r2SCAN+U gives Sc₃TaMo₄O₂₀ (P1̄) an energy of formation of -2.45 eV/atom. r2SCAN+rVV10 predicts that a (100)-oriented surface of LiInHfZrS₆ (C2/c) has a surface energy of 0.67 J/m2. DFT (r2SCAN) predicts that a (112)-oriented surface of AcNiC₂ (P4/nmm) (treated as non-magnetic) has a work function of 2.16 eV. DFT (r2SCAN) gives KMn₄Ir₂As₂ (P4/mmm) a largest atomic moment of 3.53 μB, a magnetisation of 0.00 T, a size of the spin polarisation at Fermi level of 0.00 % and a lead of parallel spins over the best other order of -205 meV per magnetic atom. DFT (r2SCAN) gives La₅Sn₃C (P6₃/mcm) a computed band gap of 0.00 eV. an optimally tuned hybrid (PBE-based) predicts that Ca₆N₂Te₃ (R3̄c) has a tuned share of exact exchange at short range of 17.7 % and a spread of the Wannier function that it's tuned on of 1.95 Å². In the lab, AgAlO2 (Pna21) shows a band gap of 2.8 eV (powder). an optimally tuned hybrid with spin-orbit coupling gives AgAlO2 (P63/mmc) a computed band gap of 3.60 eV. DFT-PBEsol predicts that a (411)-oriented surface of Ti₄Ge₃ (I4̄3d) has a surface energy of 2.02 J/m2. r2SCAN+rVV10 predicts that Tl2HoInS4 (R-3m) has a bulk modulus of 55 GPa. DFT (r2SCAN) gives a V_N⁰ center in Be₉C₃N₂ (Immm) a change of the net moment by a vacancy of 1 μB. r2SCAN+rVV10 predicts that MnIn₄ON₄ (Cmc2₁) has an energy of formation of -0.48 eV/atom. r2SCAN+rVV10 predicts that ordered Na₀.₅Li₀.₅AcOTe (P4/nmm) has an energy of formation of -2.49 eV/atom.